According to GGA-PBE, a (11-20)-oriented surface of tin silicide (SnSi2) (space group No. 156) (slab thickness 8.3 Å, H-passivated) has a surface formation energy with respect to the bulk and H2 molecules of 0.129 J/m2. At the r²SCAN level, the (11-20) surface of MoSi3C4 (space group P3m1) (7.7 Å film) shows a density of states N(E) averaged over approximately E_F ± 0.2 eV of 0.281 states/eV per atom. At the GGA-PBEsol level, a neutral vacancy on the oxygen sublattice (site 1 of 4) in ordered Zr0.75Hf0.25O2 (space group No. 115) (48-atom supercell, elemental reference states) shows a formation energy E_f of 6.04 eV. At the GGA-PBEsol level, ordered Mg0.5Cd0.25Zn0.25O (110) (space group No. 99) (t_film = 11.0 Å) shows an IP of 4.69 eV. According to PET-OMAD-S+D3(BJ) (machine-learned potential), rhombohedral bismuth(III) selenide has a V/N of 26.6 Å³ per atom. In experiments on it, the volume is 28.38 Å³/atom (diffraction). At the PET-MAD-S 1.6 (machine-learned potential) level, Si substituting for P (site 1 of 3) in NaGe3P3 (space group Pmc21) (1 in 12) shows a ΔE_sub of 1.33 eV. At the r²SCAN level, ordered Ge0.75Si0.25O2 (space group No. 10) shows a ΔH_f of -2.06 eV/atom. At the GGA-PBEsol level, a neutral Si vacancy (next to 4 Sn) in Sn2GeSi5 (space group R3m) (32-atom cell) shows a density of states N(E) averaged over approximately E_F ± 0.4 eV of 0.193 states/eV per atom.